First-principles data

We ran r²SCAN on Ti2TaC in P21/m and found that its enthalpy of formation is -0.48 eV atom⁻¹.
We ran r2SCAN+rVV10 on Zn₃O₂S in #36 and found that its net spin moment is 0.00 Bohr magnetons per atom.
We ran r2SCAN+rVV10 on VSbP in #51 (remark: the magnetic order is undecided) and found that its net spin moment is 0.00 Bohr magnetons per atom.
We ran r2SCAN+U on La₅Ti₄OsO₁₈ in #146 and found that its enthalpy of formation is -3.35 eV atom⁻¹.
We ran r²SCAN on MgBO₂F in #14 and found that its ρ_calc is 3.30 g/cc, its energy relative to competing phases is 49 meV atom⁻¹ and its cohesive energy Ec is 5.91 eV atom⁻¹.
We ran r2SCAN+U+rVV10 on Bi2NiO5 in I4/mmm and found that its calculated bandgap energy is 0.00 eV.
When Ge3TaSb23Se43 in P3 (no spin) is calculated with r2SCAN+rVV10, the enthalpy of formation is -0.23 eV atom⁻¹.
When NiBe₂ in #164 is calculated with r²SCAN, the average volume per atom is 8.5 A^3/atom.
We ran r²SCAN on LuIrO₄ in #65 (NSP calculation) and found that its average volume per atom is 12.3 A^3/atom.
We ran r²SCAN on a β-tellurium trioxide(0001) slab (remark: may be polar) and found that its surface energy is 2.98 J/m2.
We ran r2SCAN+rVV10 on Ru₂Pd₃Sb₅ in #11 and found that its net spin moment is 0.00 Bohr magnetons per atom.
When glaserite-type K3Na(SeO4)2 in P-3m1 is calculated with HSE, the calculated smallest direct gap is 5.96 eV.
We ran r2SCAN+rVV10 on iron monoaluminide in #123 and found that its maximum atomic magnetic moment μ_max is 2.23 μB, its magnetization is 0.00 T, its magnitude of the spin polarisation P at the Fermi energy is 0.00 % and its E(lowest non-FM order) − E(FM) is -99.3 meV per magnetic atom. Experiment gives FeAl (Pm-3m) an ordered moment of 0 μB (for Fe).
We ran spin-polarised G0W0 from HSE06 on NbV₂O₆ in #1 and found that its height of the lowest empty d state above the conduction band bottom from one-shot GW on top of HSE06 is 0.00 eV.
When Ni₃TiO₅ in #166 is calculated with r2SCAN+U, the enthalpy of formation is -1.91 eV atom⁻¹.
When the (310) surface plane of kravtsovite (PdAg₂S) is calculated with r2SCAN+rVV10, the vacuum work function is 4.53 eV.
When IrTa₂O₇ in #14 is calculated with r2SCAN+rVV10, the ρ_calc is 9.74 g/cc, the energy relative to competing phases is 21 meV atom⁻¹, the cohesive energy Ec is 6.89 eV atom⁻¹ and the DOS at EF is 0.17 per eV per atom.
We ran r²SCAN on Ta₂ON₂ in #139 and found that its average volume per atom is 11.5 A^3/atom.
When Hf₅C₂ in #8 is calculated with r²SCAN, the average volume per atom is 17.1 A^3/atom.
When Pd₄Zn₃ in #148 is calculated with r²SCAN, the average volume per atom is 14.1 A^3/atom.
We ran r2SCAN+U on FeMoF₆ in #164 and found that its ρ_calc is 3.44 g/cc and its energy relative to competing phases is 37 meV atom⁻¹.
We ran r²SCAN on TiTa₂AgZnSn₂Ge in #129 and found that its ρ_calc is 10.06 g/cc, its energy relative to competing phases is 187 meV atom⁻¹, its cohesive energy Ec is 4.49 eV atom⁻¹ and its DOS at EF is 0.45 per eV per atom.
When ZnGaSi2P4 in C2 is calculated with r2SCAN+rVV10, the enthalpy of formation is -0.34 eV atom⁻¹.
When LiGaAl₂As₂Se₂ in #115 (light: 520, lifetime: 1, gap: G0W0, bands: semilocal) is calculated with a photovoltaic cell's simulation (drift-diffusion, with G0W0's gap and AMSET on r2SCAN's bands), the optical-to-electrical conversion efficiency under 520 nm laser irradiation is 0.00 %.
We ran r2SCAN+rVV10 on PtSiSb₂ in #14 and found that its net spin moment is 0.00 Bohr magnetons per atom.
We ran r2SCAN+rVV10 on GaNbMoO₇ in #2 and found that its ρ_calc is 5.54 g/cc, its energy relative to competing phases is 32 meV atom⁻¹ and its cohesive energy Ec is 5.96 eV atom⁻¹.
We ran r²SCAN on SrSnNbN₃ in #14 and found that its enthalpy of formation is -0.89 eV atom⁻¹.
When alpha-magnesium pyrophosphate is calculated with r²SCAN, the elastic shear modulus is 68 GPa and the modulus of elasticity in tension is 171 GPa.
When CoPtGa₂O₆ in #2 is calculated with r2SCAN+U, the average volume per atom is 11.1 A^3/atom.
We ran r2SCAN+rVV10 on AgCu₂PO₄ in #13 and found that its calculated bandgap energy is 1.06 eV.
We ran r2SCANh on Be₂B₂O₅ in #5 and found that its calculated smallest direct gap is 8.13 eV, its ρ_calc is 3.22 g/cc and its energy relative to competing phases is 78 meV atom⁻¹.
We ran GGA-PBEsol on FeCuAlGe in #216 and found that its ρ_calc is 7.38 g/cc, its energy relative to competing phases is 257 meV atom⁻¹ and its DOS at EF is 0.68 per eV per atom.